First-principles data

compound, space group, case, theory, result, lab value
rhombohedral VHfCN, R3m, +1% uniaxial strain along [1-100], DFT-PBEsol, calculated energy gap 0.00 eV, -
trigonal HfV2O6, P-3m1, -, DFT (r2SCAN), total magnetic moment per atom 0.22 μ_B/atom, -
orthorhombic TiTaSiGe, Pmmm, +1% biaxial strain in the (001) plane, rev-vdW-DF2, calculated energy gap 0.00 eV, -
CuTaS3, Pnma, +1.5% biaxial strain in the (001) plane, DFT-PBEsol, calculated smallest direct gap 0.478 eV, unstrained CuTaS3 (Pnma): band gap = 1.24 eV (photoluminescence)
rhombohedral TaNbC2, R-3m, -, MACE-MPA-0 (machine-learned potential), enthalpy of formation -0.59 eV atom⁻¹, -
SrTiO3, Amm2, -, DFT-PBE, calculated energy gap 2.01 eV, SrTiO3 (Pm-3m): band gap = 3.2 eV (298 K)
monoclinic Pt3NiGeSi3, Pm, at 2.5 GPa, DFT-PBEsol, unit-cell edge length a 5.466 Å; cell length b 3.552 Å; c-axis lattice parameter 5.880 Å; crystal density 11.65 g/cm^3; mean distance to the closest neighbouring atom 2.374 Å; min. Ni–1NN distance 2.347 Å, -
monoclinic YLuSi2O7, C2, -, SevenNet-0 (machine-learned potential), volume per atom 13.1 A^3/atom, -